Calculated properties

[HSE06] cubic K₂AgAlCl₆ (space group Fm-3m), +1.6% (001) biaxial strain, out-of-plane dimension fixed: calculated smallest direct gap = 3.642 eV
[PBE+D3(BJ)] indium(II) selenide (InSe), two-dimensional crystal: average in-plane Young's modulus of the sheet = 48.11 N/m
[PBE] Au3In2Sn (space group C2/m): unit-cell parameter a = 8.847 Å, lattice constant b = 5.248 Å, lattice parameter c = 5.945 Å, crystal density = 11.30 g/cc, ⟨dNN⟩ = 2.875 Å, conventional-cell β = 90.14 degrees
[revPBE] nickel (Ni): average volume per atom = 11.1 Å³ per atom; vs expt.: volume 10.94 Å³/atom (diffraction)